Simulation summary

LAK run on 4H-Ag, applied [11̄00]–[0001] shear of +6.75% finished: density of states within about 0.2 eV of the Fermi level = 0.261 states/eV per atom
r2SCAN run on MnFeCo₆ [P4/mmm] finished: density of states within about 0.2 eV of the Fermi level = 0.687 states/eV per atom, spin polarisation near the Fermi level = -28.68 %, largest spin moment on one atom = 2.914 μB
PBE run on Cu₂GaAl₂ [P3m1] finished: formation energy = -0.12 eV per atom
PBEsol run on SnTi₃Te₈ [P4̄] finished: formation energy = -0.41 eV per atom
r2SCAN run on SrSiSb [R3] finished: density of states within about 0.4 eV of the Fermi level = 0.414 states/eV per atom
HSE06@PBE run on Mg₄PbSiO₈ [F4̄3m] finished: calculated band gap = 3.44 eV
r2SCAN run on Be₃CdS₃Se [R3m] finished: static dielectric constant = 8.7
GFN1-xTB (tight binding) run on R8 Si finished: elastic constant C44 = 45.84 GPa
MACE-MPA-0 (machine-learned potential) run on BaSc₂B₂O₇ [R32] finished: volume = 18.1 Å³ per atom
PBE run on ZnTlScO₄ [R3m] finished: bulk modulus = 130 GPa
PBEsol run on alpha-Sn [Fd-3m] finished: volume = 35.0 Å³ per atom [observed: volume = 34.19 Å³/atom (diffraction)]
PBEsol run on AsGaSe2Te, sheet (remark: doubtful) finished: work function = 5.26 eV
PET-OMAD-S (machine-learned potential) run on ZrGeCSi [P3m1] finished: lowest optical phonon at the zone centre (negative if imaginary) = 126.4 cm⁻¹
WC run on Pt₅Ni₃ [Cmm2] finished: density of states within about 0.2 eV of the Fermi level = 1.614 states/eV per atom, spin polarisation near the Fermi level = -48.81 %, largest spin moment on one atom = 0.886 μB
PBEsol run on fcc Pd finished: lattice constant a = 3.879 Å, density = 12.11 g/cm³, mean distance to the nearest neighbour = 2.743 Å [observed: a = 3.893 Å (diffraction), density = 12.02 g/cm³ (wrought metal)]
SevenNet-0 (machine-learned potential) run on Ti₂NF₂Cl [Pmmm] finished: bulk modulus = 124 GPa